{"formula": "TaCrRu2 intermetallic", "sg": "Fm-3m", "xc": "r²SCAN", "calculated band gap [eV]": 0.00}
{"formula": "Fe3GaO6", "sg": "P-1", "xc": "HSE", "calculated band gap [eV]": 3.59}
{"formula": "barium sulfate", "sg": "P-43m", "xc": "HSE", "calculated band gap [eV]": 6.94}
{"formula": "BaGeO2", "sg": "Cmcm", "xc": "HSE", "calculated band gap [eV]": 1.41}
{"formula": "copper gold germanide Cu2AuGe", "sg": "Pmmn", "xc": "r²SCAN", "calculated band gap [eV]": 0.00}
{"formula": "ordered Cs2Te0.5S2.5", "sg": "P21/m", "case": "start: HSE06", "xc": "GW (G0W0@HSE06)", "calculated band gap [eV]": 3.69}
{"formula": "orthorhombic gadolinium molybdate", "xc": "r²SCAN", "calculated band gap [eV]": 4.03}
{"formula": "ordered Mn2Co4SiAs0.5P0.5", "sg": "P4/mmm", "xc": "r²SCAN", "calculated band gap [eV]": 0.00}
{"formula": "Ba(IO3)2", "sg": "P-3", "xc": "HSE", "calculated band gap [eV]": 5.44}
{"formula": "francium telluride Fr8Te3", "sg": "Pm-3m", "case": "start: HSE06", "xc": "GW (G0W0@HSE06)", "calculated band gap [eV]": 0.35}
{"formula": "Sc4Fe2NiBe intermetallic", "sg": "R-3m", "xc": "r²SCAN", "calculated band gap [eV]": 0.00}
{"formula": "Lu2O3", "sg": "R-3c", "xc": "r²SCAN", "calculated band gap [eV]": 4.60, "expt.": "Lu2O3 (Ia-3): band gap 5.5 eV (optical edge)"}
{"formula": "calcium magnesium manganese germanide CaMgMn2Ge2", "sg": "P4mm", "xc": "r²SCAN", "calculated band gap [eV]": 0.00}
{"formula": "Ag4Mn3V5S16", "sg": "P1", "xc": "r2SCAN+rVV10", "calculated band gap [eV]": 0.00}
{"formula": "cobalt scandium selenide Co2Sc2Se5", "sg": "C2/m", "xc": "r2SCAN+rVV10", "calculated band gap [eV]": 0.67}
{"formula": "magnesium aluminum oxide MgAl10O16", "sg": "R3m", "xc": "HSE", "calculated band gap [eV]": 6.57}
{"formula": "Mn5Rh4Pt intermetallic", "sg": "R-3m", "xc": "r²SCAN", "calculated band gap [eV]": 0.00}
{"formula": "Ca2Y2O5", "sg": "Pnma", "xc": "r²SCAN", "calculated band gap [eV]": 3.12}
{"formula": "Fe9Sn intermetallic", "sg": "P4/mmm", "xc": "r²SCAN", "calculated band gap [eV]": 0.00}
{"formula": "Cu2IrO5", "sg": "Pnna", "xc": "r²SCAN", "calculated band gap [eV]": 0.00}
{"formula": "Fe1 Ge1 Pd1 S4 Sn1", "sg": "Pca21", "xc": "r2SCAN+rVV10", "calculated band gap [eV]": 0.76}
{"formula": "La4B6O15", "sg": "I-43d", "xc": "HSE", "calculated band gap [eV]": 6.22}
{"formula": "copper vanadium fluoride CuVF4", "sg": "P-1", "xc": "r2SCAN+U", "calculated band gap [eV]": 0.15}
{"formula": "calcium aluminum germanide CaAlGe3", "sg": "P-3m1", "xc": "r²SCAN", "calculated band gap [eV]": 0.00}